Computed values

* manganese carbonate (space group No. 13), moments aligned in the same direction: DFT-r2SCAN calculated band gap 2.87 eV
* alpha-PbO2-type SnO2 (space group Pbcn), +1.2% uniaxial strain along [001]: DFT-r2SCAN calculated band gap 1.94 eV; vs measured: SnO2 (Pbcn): band gap 3.74 eV (film, optical transmission)
* TiNi5Cu2 (space group No. 139): DFT-HSE06 calculated band gap 0.00 eV
* Pb3SnSe2Te2 (space group P4/mmm): DFT (LDA) calculated band gap 0.00 eV